DFT results

Sc3AgGa5 (P-62m) / DFT-LDA / density of electronic states g(E) within roughly 0.2 eV on either side of the Fermi level 0.408 states/eV per atom
B2 NiMn, uniaxial strain ∥ [001]: +4.5% / r²SCAN / volume 12.4 A^3/atom [measured: unstrained NiMn (Pm-3m): volume 13.23 Å³/atom (diffraction)]
orthorhombic BaSi2 (Pnma), +1% uniaxial strain along [001] / r²SCAN (remark: without LO-TO splitting) / highest-frequency Γ mode without LO–TO splitting 505 cm⁻¹ [measured: BaSi2 (orthorhombic, Pnma): highest zone-centre phonon 486 cm⁻¹ (film, Raman microscopy)]
trigonal lithium hexafluorotitanate (Li2TiF6) (P-31m) / r²SCAN / static εr 10.0
CaBiO2I (Cmcm) / GGA-PBEsol / bulk elastic modulus 45 GPa
WMo3S8 (P-6m2), +2.25% shear strain between [1-100] and [0001] / GFN1-xTB (tight binding) (remark: doubtful: it relaxed to a cell whose proportions differ from the given one's by over 8%) / lowest Γ-point phonon frequency excluding acoustic modes (imaginary reported as negative) 11.92 cm⁻¹
TaNbAsN (Pmm2) / PET-OMAD-S (machine-learned potential) / Voigt–Reuss–Hill shear modulus 126.5 GPa / E_VRH 321.4 GPa / Poisson's ratio (Hill) 0.270 / longitudinal sound speed in the polycrystalline material 6.096 km/s / transverse elastic wave velocity in the polycrystal 3.422 km/s / Debye temperature from elastic constants 471.1 K
tetragonal NaCu2VSe4 (P-42m) / HISS+SOC / volume 28.6 A^3/atom